Calculated properties

Formula & Space group & System & Theory & Calculated band gap E$_{g}$ [eV] & experiment \\
\hline
rhombohedral ordered In$_{0.75}$Al$_{0.25}$P & #160 & - & HISS & 2.35 & In0.75Al0.25P (alloy, P63mc): band gap 2.05 eV (nanostructure, 300 K, cathodoluminescence) \\
ZnTlAlSe3Te & P1 & - & HSE06 & 1.42 & - \\
tetragonal ordered Sr$_{0.5}$Ca$_{0.5}$F$_{2}$ & #141 & - & HISS & 10.30 & - \\
AgHg2GaTe4 & I-42m & - & HSEsol & 0.59 & - \\
trigonal BeCd$_{2}$Te$_{3}$ & #156 & - & r²SCAN & 1.54 & - \\
tetragonal MgSrZn$_{2}$O$_{4}$ & #121 & - & GGA-PBEsol & 1.47 & - \\
tetragonal Sr$_{2}$CdO$_{3}$ & #139 & - & r2SCANh & 2.70 & - \\
B7As2Sb5 & R3m & - & WC & 0.72 & - \\
zinc blende MnN & #216 & - & LDA (VWN) & 0.00 & - \\
WMoS4 & P-6m2 & -1% uniaxial strain along [11-20] & HSE06+D3(BJ) & 1.46 & unstrained WMoS4 (alloy, P63/mmc): band gap 1.4 eV (photoluminescence at ambient conditions) \\
monoclinic CsKLi$_{2}$ZrSe$_{4}$ & #3 & -3% axial strain along [100] at fixed cross-section & GLLB-SC & 4.21 & - \\
Mg2ZnCo2O5 & Imm2 & - & GGA-PBEsol & 0.00 & - \\
hexagonal PtCuGa & #194 & - & HSE06 & 0.00 & - \\
hexagonal SrAg$_{3}$Si$_{2}$ & #191 & - & vdW-DF2 & 0.00 & - \\
In3GaAlSb5 & R3m & +3% shear strain between [0001] and [1-100] & HSE06 & 0.30 & - \\
RbLi2BiBr5Cl & P1 & - & HSE06 & 4.29 & - \\